First-principles data

WNbSSe3 in #156 was studied in GFN1-xTB (tight binding), where its volume equals 17.8 Å³/atom. TaFeTe4 in #10 was studied in rev-vdW-DF2, where its volume equals 25.7 Å³/atom. Cd5S3Se2 in #160 was studied in PBEsol, where its volume equals 26.1 Å³/atom. NiBa2B6O12 in #148 was studied in PBE+U, where its volume equals 11.8 Å³/atom. Within PBEsol, hexagonal La2O3 is found to have a volume of 16.0 Å³/atom. Measurements on La2O3 (Ia-3) find a volume of 18.62 Å³/atom (diffraction). BaTi2Sb2S in P4/mmm was studied in PET-OMat-S (machine-learned potential), where its volume equals 24.8 Å³/atom. Within PET-MAD-S 1.6 (machine-learned potential), Al6NbTa in #12 (biaxially strained by +2.4% in the (001) plane) is found to have a volume of 16.2 Å³/atom. Within PBE, CaF2-type NiSi2 (biaxially strained by +1.5% in the (111) plane) is found to have a volume of 13.7 Å³/atom. In experiments on unstrained NiSi2 (Fm-3m), the volume is 13.17 Å³/atom (diffraction). Within r2SCAN+rVV10, SnCdO2 in #129 is found to have a volume of 15.7 Å³/atom. Sr2N in R-3m was studied in PET-OMAD-S (machine-learned potential), where its volume equals 30.5 Å³/atom. Sr2PNbTe6 in #164 was studied in PBEsol, where its volume equals 29.6 Å³/atom. NbYSe4 in #187 was studied in LDA, where its volume equals 23.5 Å³/atom. Within PBE+U, KCoZrF7 in Cmcm is found to have a volume of 14.7 Å³/atom. Within PW91, ReTiNb2 in #10 is found to have a volume of 16.7 Å³/atom. NaCl-type InAs was studied in PBEsol, where its volume equals 22.6 Å³/atom. Experimentally, InAs (F-43m) has a volume of 27.79 Å³/atom (diffraction). AlTiSm2O6 in #123 (under 1.5 GPa pressure) was studied in PBE, where its volume equals 11.3 Å³/atom. NiMnB2P2 in #6 (biaxially strained by +1.2% in the (010) plane) was studied in MACE-MPA-0 (machine-learned potential), where its volume equals 10.7 Å³/atom. HfSnO4 in P-4m2 was studied in PBEsol, where its volume equals 11.2 Å³/atom. Within SevenNet-l3i5 (machine-learned potential), CuNi3 in #139 (+3% uniaxial strain parallel to [110]) is found to have a volume of 11.1 Å³/atom. Within LDA, fcc Ca in #225 (under 4 GPa pressure) is found to have a volume of 32.1 Å³/atom. Measurements on Ca (Fm-3m) at ambient pressure find a volume of 43.34 Å³/atom (diffraction). MgTe in #194 (under 6 GPa pressure) was studied in PET-OMAD-S (machine-learned potential), where its volume equals 27.7 Å³/atom. As measured, MgTe (P63mc) at ambient pressure has a volume of 33.00 Å³/atom (diffraction). TiZrO4 in #4 was studied in PBEsol, where its volume equals 10.6 Å³/atom. Within PBEsol, FeRuTi2O6 in #146 is found to have a volume of 9.6 Å³/atom. Within PET-OMat-S (machine-learned potential), HgLa4ZnSe8 in #82 (biaxially strained by +1% in the (001) plane) is found to have a volume of 32.7 Å³/atom. γ-CuI in #216 was studied in PBEsol+U, where its volume equals 26.5 Å³/atom. Experiment gives CuI (F-43m) a volume of 27.74 Å³/atom (diffraction). Zn5MgS6 in #8 (+1% uniaxial strain parallel to [001]) was studied in PET-MAD-S 1.6+D3(BJ) (machine-learned potential), where its volume equals 19.9 Å³/atom. Within PET-OMat-S (machine-learned potential), Si5C3 in Cm (-2.4% biaxial strain in the (001) plane) is found to have a volume of 12.4 Å³/atom. Within PBEsol, ZnCoAsBr in #160 (biaxially strained by +2.4% in the (0001) plane) is found to have a volume of 20.2 Å³/atom. Within PBE, NbFeBa2O6 in #123 (spins antiparallel between neighbouring (110) planes) is found to have a volume of 13.7 Å³/atom. zinc blende BP in #216 was studied in PET-OMAD-S (machine-learned potential), where its volume equals 11.5 Å³/atom. When it is measured, the volume is 11.77 Å³/atom (diffraction). RuTiHf2N4 in #47 (under 6 GPa pressure) was studied in SCAN, where its volume equals 10.4 Å³/atom. AlCr2B2 in #65 was studied in PBEsol, where its volume equals 9.2 Å³/atom.